Task: estimate the vdW-DF-cx result for a (100)-oriented surface of MoTiGe2Si2 in C2 (thickness t = 4.2 Å) (remark: doubtful: it includes the strain energy of another functional's geometry).
Answer: surface energy σ 1.61 J/m^2

Task: estimate the DFT (LDA) result for Na-site Zr (Zr_Na) in Cu2Na in Fd-3m (1 out of 8) (remark: doubtful: it includes the strain energy of another functional's geometry).
Answer: substitution energy -0.43 eV

Task: estimate the DFT (PBEsol) result for Ca-site Na (Na_Ca) in Ti2CaSrO6 in I-42m (1 out of 4) (remark: doubtful).
Answer: total magnetic moment per cell 0.162 Bohr magnetons and largest single-site spin moment (m_max) 0.011 Bohr magnetons

Q: What does DFT (PBE) give for a neutral Se vacancy (V_Se) (next to 2 Bi and 4 Sc) in a sheet of Sc3BiSe2Te3S (20-atom supercell) (remark: doubtful)?
A: The conduction band minimum below the vacuum level is 4.77 eV.

Q: What does DFT (PBEsol) give for a (10-10)-oriented surface of ScLi6Na in R-3m (thickness t = 7.2 Å)?
A: The surface energy σ is 0.47 J/m^2.

Q: What does DFT (PBE) give for Si5GeSn4 in R3m?
A: The E_f is 0.15 eV/atom.

Q: What does HSE06@PBE give for a (0001)-oriented surface of quartz (silicon(IV) oxide) in P3_221 (thickness t = 5.5 Å)?
A: The calculated lowest direct band-gap energy E_dir is 5.615 eV.
As measured, bulk SiO2 (P42/mnm) has an optical gap of 8.75 eV (single crystal, 290 K, optical absorption threshold).

Q: What does r²SCAN+D3(BJ) give for neutral F in an interstitial position (F_i) in ZrSSe in P3m1 (relative to the pure elements, supercell of 27 atoms)?
A: The formation energy E_f is -1.85 eV.